Calculated properties

| formula | symmetry | system | method | remark | result | lab value |
|---|---|---|---|---|---|---|
| ordered In<sub>0.75</sub>Ga<sub>0.25</sub>P<sub>0.25</sub>As<sub>0.75</sub> | Amm2, no. 38 | - | HSE | - | lowest q = 0 optical phonon frequency ν<sub>opt</sub> (minus sign if imaginary) 45.49 cm-1 | - |
| Mg4Pt2SnGe | P-6m2 | - | PET-MAD-S 1.6 (machine-learned potential) | without LO-TO splitting | highest-frequency Γ mode without LO–TO splitting 321 cm-1 | - |
| rutile-type zirconium(IV) oxide | P4<sub>2</sub>/mnm, no. 136 | - | r²SCAN | - | computed minimum vertical band gap 4.128 eV | ZrO2 (monoclinic, P21/c): smallest direct gap 5.3 eV (electron energy loss spectroscopy) |
| CaSc2Te3 | P-3m1 | - | SevenNet-l3i5 (machine-learned potential) | - | atomic volume 27.7 Å³/atom | - |
| K<sub>2</sub>NaSb | F-43m, no. 216 | - | MACE-MPA-0 (machine-learned potential) | - | atomic volume 32.8 Å³/atom | - |
| GaSeBr | P2<sub>1</sub>/m, no. 11 | - | HSE06+D3 | - | computed minimum vertical band gap 3.232 eV | - |
| Pb<sub>2</sub>HgSn<sub>2</sub>S<sub>5</sub> | R-3m, no. 166 | - | GGA-PBEsol | without LO-TO splitting | highest-frequency Γ mode without LO–TO splitting 235 cm-1 | - |
| ZrNi<sub>2</sub>P<sub>2</sub> | P-3m1, no. 164 | - | PET-OMat-S (machine-learned potential) | - | modulus of rigidity (Hill average) 58.11 GPa; aggregate Young's modulus Y (VRH) 154.9 GPa; C11 241.5 GPa; C12 111.5 GPa; C13 108.0 GPa; C33 253.0 GPa | - |
| ordered Cd<sub>0.2</sub>Zn<sub>0.8</sub>Se<sub>0.8</sub>Te<sub>0.2</sub> | Imm2, no. 44 | - | MACE-MPA-0+D3(BJ) (machine-learned potential) | - | bulk modulus B 57 GPa | - |
| Mg<sub>2</sub>Co<sub>3</sub>Ga | R-3m, no. 166 | (0001) in-plane biaxial strain of +2% | AM05 | - | computed band gap E<sub>g</sub> 0.00 eV | - |
| TiSnTe<sub>4</sub> | P3m1, no. 156 | - | HSE06+D3(BJ) | - | computed band gap E<sub>g</sub> 0.00 eV | - |
| Hf<sub>2</sub>GaSb<sub>3</sub> | P-4m2, no. 115 | - | SCAN | doubtful: it includes the strain energy of another functional's geometry | formation energy per atom -0.48 eV/atom | - |
| NiSiGe | F-43m, no. 216 | - | PET-OMat-S (machine-learned potential) | - | aggregate compressional wave velocity V<sub>P</sub> 5.305 km s⁻¹; polycrystalline transverse sound velocity 2.220 km s⁻¹; Debye temperature from elastic constants 306.5 K | - |
| NaIrS<sub>2</sub> | R3m, no. 160 | - | GGA-PBEsol | - | harmonic average of the effective mass of holes over crystal directions 0.975 mₑ; modulus of rigidity (Hill average) 28.33 GPa; aggregate Young's modulus Y (VRH) 75.74 GPa; C11 173.3 GPa; C12 61.50 GPa | - |
| CsOsF<sub>6</sub> (caesium hexafluoroosmate(V)) | R-3m, no. 166 | under +1.2% shear between [1-100] and [11-20] | HSE | - | net spin moment 0.38 μ_B/atom | - |
| alpha-Ti | P63/mmc | +0.5% biaxial strain in the (10-10) plane | PBEsol+DMFT | - | largest long-lived d-shell local moment in the paramagnetic state 0.148 μ_B; maximum equal-time d-shell moment 1.677 μ_B; ratio of the quasiparticle effective mass to the band mass 1.205 | - |
| SrAu<sub>2</sub>SiS<sub>3</sub>Se | P1, no. 1 | - | DFT-LDA | - | harmonic average of the effective mass of holes over crystal directions 0.420 mₑ | - |
| Mg<sub>2</sub>ZrO<sub>4</sub> | C2/m, no. 12 | - | DFT-LDA | - | formation energy per atom -3.29 eV/atom | - |
| LaYMn<sub>2</sub>Ru<sub>2</sub>P<sub>4</sub> | C222, no. 21 | - | HSE | - | formation energy per atom -0.75 eV/atom | - |
| ordered Hg<sub>0.25</sub>Zn<sub>0.75</sub>Se<sub>0.25</sub>Te<sub>0.75</sub> | R3m, no. 160 | - | r²SCAN | - | ρ 6.211 g/cm3; mean nearest-neighbour distance 2.604 Å; lattice parameter along the a axis 4.321 Å; c 42.59 Å; avg. NN distance at the Se site (4 neighbors) 2.552 Å | - |
| MnNi<sub>7</sub> | Fm-3m, no. 225 | - | PBEsol+DMFT | - | largest long-lived d-shell local moment in the paramagnetic state 3.585 μ_B; maximum equal-time d-shell moment 3.734 μ_B | - |
| Cu<sub>2</sub>HgSnSe<sub>2</sub>Te<sub>2</sub> | Fmm2, no. 42 | under uniaxial strain of +1% in the [010] direction, other dimensions fixed | r²SCAN | - | density of states within about 0.2 eV of the Fermi energy 0.090 states/eV per atom; E<sub>strain</sub> 0.732 meV per atom; uniaxial stress (+ tensile, − compressive) 0.827 GPa | - |
| RbMgTlF4 | I4mm | +2.4% biaxial strain in the (001) plane | r2SCAN+D4 | - | E<sub>strain</sub> 5.710 meV per atom; average in-plane stress (σ<sub>xx</sub> + σ<sub>yy</sub>)/2 (tensile > 0) 2.241 GPa | - |
| TiRh3 | P63/mmc | - | MACE-MPA-0 (machine-learned potential) | - | atomic volume 14.2 Å³/atom | TiRh3 (Pm-3m): volume 13.96 Å³/atom (diffraction) |